DFT (r2SCAN) predicts that monoclinic sodium lithium cerium fluoride Na<sub>2</sub>LiCeF<sub>8</sub> (P2/m) has a mean atomic volume of 13.0 Å³/atom. DFT (r2SCAN) predicts that tetragonal Y-Ti-Ga compound YTi<sub>2</sub>Ga<sub>2</sub> (I4/mmm) has a mean atomic volume of 19.7 Å³/atom. r2SCAN+rVV10 predicts that monoclinic B1 Cs1 Na1 P2 Rb1 (C2/m) has a mean atomic volume of 30.1 Å³/atom. As measured, OsC6N4H8Cl4 (P-1) has a volume of 12.45 Å³/atom (100 K, diffraction). r2SCAN+rVV10 gives triclinic OsC<sub>6</sub>N<sub>4</sub>H<sub>8</sub>Cl<sub>4</sub> (P-1) a mean atomic volume of 12.1 Å³/atom.